Calculations on Al4Se3 (#58) with r2SCAN+rVV10 yield a volume of 21.7 Å³/atom.
Measurements on TaCu2RbSe4 (Ama2) find a volume of 26.66 Å³/atom (diffraction). With r2SCAN+rVV10, we obtain for TaCu2RbSe4 (#40) a volume of 26.0 Å³/atom.
Calculations on Nb2ZrC2 (#71) with r2SCAN yield a volume of 14.2 Å³/atom.
In the lab, Ag2KPS4 (I-42m) shows a volume of 22.56 Å³/atom (diffraction). Calculations on Ag2KPS4 (#121) with r2SCAN+rVV10 yield a volume of 22.1 Å³/atom.